Calculated properties

AM05 predicts that CsGdHgSe3 (space group Cmcm) has a volume of 31.9 Å³ per atom. Measurements on it find a volume of 31.44 Å³/atom (153 K, diffraction).
DFT (PBE) predicts that orthorhombic AgCs2S4V (space group Fddd, orthorhombic) has a volume of 32.8 Å³ per atom. As measured, it has a volume of 30.87 Å³/atom (diffraction).
vdW-DF-cx gives tetragonal MnNi (space group P4/mmm, tetragonal) a volume of 11.2 Å³ per atom. As measured, it has a volume of 11.89 Å³/atom (diffraction).
PBE+D3 predicts that rhombohedral F3Ga has a volume of 12.0 Å³ per atom. In experiments on F3Ga (R-3c), the volume is 11.77 Å³/atom (293 K, diffraction).
vdW-DF3-opt2 predicts that cubic BaIrO3 (space group Pm-3m, cubic) has a volume of 13.1 Å³ per atom. In experiments on it, the volume is 13.79 Å³/atom (diffraction).
optB86b-vdW predicts that alpha-P4S3 has a volume of 24.0 Å³ per atom. Experimentally, it has a volume of 24.29 Å³/atom (diffraction).
optB88-vdW predicts that γ-CsI3Pb has a volume of 47.1 Å³ per atom. Experimentally, it has a volume of 47.46 Å³/atom (295 K, diffraction).
PBE0 predicts that K2Hg3Sn2S8 (space group Aea2) has a volume of 29.1 Å³ per atom. Experiment gives it a volume of 27.20 Å³/atom (293 K, diffraction).
PBE0 predicts that β-CdO3Te has a volume of 15.3 Å³ per atom. In the lab, it shows a volume of 14.95 Å³/atom (293 K, diffraction).
r2SCAN meta-GGA predicts that ZrPt (space group Cmcm) has a volume of 19.1 Å³ per atom. Measurements on ZrPt (Pm-3m) find a volume of 18.13 Å³/atom (diffraction).
B3LYP gives monoclinic HI3O9Sr (space group P2_1/c, monoclinic) a volume of 16.4 Å³ per atom.
HSE06 hybrid DFT gives Ru2VGe (space group Fm-3m) a volume of 13.3 Å³ per atom.
vdW-DF-cx gives D-type Er2S3 a volume of 22.5 Å³ per atom. Measurements on Er2S3 (P21/m) find a volume of 22.95 Å³/atom (diffraction).
MS2 gives cubic Nb (space group Im-3m, cubic) a volume of 17.8 Å³ per atom. Measurements on it find a volume of 18.07 Å³/atom (diffraction).
AM05 gives Cs2HfF6 (space group P-3m1) a volume of 20.6 Å³ per atom. Measurements on it find a volume of 19.65 Å³/atom (diffraction).
revTPSS gives rhombohedral CrF3 (space group R-3c, rhombohedral) a volume of 12.3 Å³ per atom.